Computed values

Ta3PtB4 (Pmmm) / DFT-PBEsol (remark: without LO-TO splitting) / highest zone-center phonon frequency: 743 cm-1
Be2CdZnSe4 (P3m1) / DFT-PBEsol (remark: without LO-TO splitting) / highest zone-center phonon frequency: 536 cm-1
NaAlS2 (C2) / DFT-PBEsol / bulk modulus: 14 GPa
Al2NP (R3m) / DFT-PBEsol / shear modulus (Hill average): 53.03 GPa / Young's modulus (Hill average): 137.4 GPa / elastic constant C11: 177.7 GPa / elastic constant C12: 62.94 GPa / elastic constant C13: 69.44 GPa / elastic constant C33: 271.0 GPa
Hf2PdAu (Fm-3m) / HSE12s / calculated band gap: 0.00 eV
Ti2NP (P63/mmc) / DFT (r2SCAN) / volume: 12.1 Å³/atom
InGaAs2 (Cm), -0.75% biaxial strain in the (001) plane / DFT (LDA) / volume: 24.6 Å³/atom
MnFeNiGa (F-43m), at 5 GPa / DFT (LDA) / net magnetic moment: 1.00 μB/atom; vs experiment: MnFeNiGa (F-43m) at ambient pressure: saturation moment per atom = 0.8625 μB (5 K, SQUID magnetometry)
NiRh4Al5 (P4/m) / mBEEF / calculated band gap: 0.00 eV
NiPtO3 (R-3) / vdW-DF2 / largest spin moment on one atom: 1.467 μB
Al2Tl2OSe3 (P3m1) / MACE-MPA-0 (machine-learned potential) / formation energy: -0.82 eV/atom
NaAcSbH (P-6m2), +2% uniaxial strain along [0001] / DFT-PBEsol / calculated band gap: 0.80 eV
MgAlGaSnAs4 (I-4) / DFT (r2SCAN) / lowest optical phonon at the zone centre (negative if imaginary): 76.81 cm⁻¹
Hf5Mg (P4/mmm) / MACE-MPA-0 (machine-learned potential) (remark: without LO-TO splitting) / highest zone-center phonon frequency: 218 cm-1
HfV2N (P4/nmm) / DFT-PBEsol / phonon-limited resistivity at 300 K: 48.4 μΩ cm
TiTeSe4 (C2/m), on the lattice of ZrTeSe4 / rVV10 / calculated band gap: 0.16 eV